orthorhombic AlIn3O4Cl4 (space group #42) was studied in SevenNet-0+D3(BJ) (machine-learned potential), where its volume equals 18.8 Å³/atom.

Within MS2, hexagonal lanthanum platinum palladium phosphide La2PtPdP2 (space group #187) is found to have a N(E) within ~0.2 eV of EF of 0.340 states/eV per atom.

Within GW (G₀W₀@r²SCAN), tetragonal scheelite bismuth vanadate (space group #88) (-1% strain applied along the [001] axis) is found to have a calculated band gap of 3.42 eV.

ZrTiFe4 (space group F-43m) was studied in AM05 (remark: doubtful), where its calculated band gap equals 0.00 eV.

Within evGW0@r²SCAN, In2Si2O7 (space group C2/m) (-0.8% uniaxial strain along [010]) is found to have a calculated min. direct gap of 5.689 eV.

Within GGA-PBEsol, tetragonal magnesium lanthanum nitride MgLa2N2 (space group #139) is found to have a lowest Γ-point phonon frequency excluding acoustic modes (imaginary reported as negative) of 111.5 cm-1, a 300 K lattice-scattering resistivity in the basal plane of 75.95 uOhm cm, a phonon-limited resistivity along the c axis at 300 K of 31.67 uOhm cm, an electron-phonon coupling parameter of 0.589 and an electron MFP at 300 K of 4.459 nm.

trigonal W3MoS5Se3 (space group #156) (+1.6% strain applied along the [11-20] axis) was studied in CHGNet 0.3.0+D3(BJ) (machine-learned potential), where its volume equals 18.4 Å³/atom.

tetragonal zinc diphosphide (-2.25% strain applied along the [001] axis) was studied in r²SCAN, where its static εr equals 9.9. In experiments on unstrained ZnP2 (P21/c), the static permittivity is 9.1 (along a).

trigonal Nb-W-Mo compound Nb4WMo (space group #164) was studied in MACE-MPA-0 (machine-learned potential), where its lowest Γ-point phonon frequency excluding acoustic modes (imaginary reported as negative) equals 133.8 cm-1.

Within r²SCAN+SOC, orthorhombic barium monosilicide (space group #62) is found to have a N(E) within ~0.4 eV of EF of 0.354 states/eV per atom.

Within MACE-MPA-0 (machine-learned potential), rhombohedral Cr-Mo-Ru compound CrMo3Ru2 (space group #166) (biaxially strained by +2.4% in the (11-20) plane) is found to have a strain energy per atom of 18.80 meV per atom and a direction-averaged in-plane stress σip (positive for tension) of 8.365 GPa.

Within r²SCAN+D3(BJ), ZrPt2S2Se4 (space group P3m1) (+4.5% shear strain between [11-20] and [1-100]) is found to have a calculated band gap of 0.00 eV.

Sb2PS2 (space group C2/m) was studied in rVV10, where its formation energy per atom equals -0.25 eV atom⁻¹.

Within GGA-PBEsol, Cs2AgNbSe4 (space group Fddd) is found to have a direction-averaged optical dielectric constant of 4.792 and a long-wavelength refractive index n∞ averaged over polarisation directions of 2.189.

orthorhombic Al6AsSb5 (space group #25) was studied in HSE06, where its calculated min. direct gap equals 1.537 eV.

Within PBE0, rhombohedral Sn2Ge2STe3 (space group #160) (biaxially strained by +3% in the (0001) plane) is found to have a calculated band gap of 1.31 eV.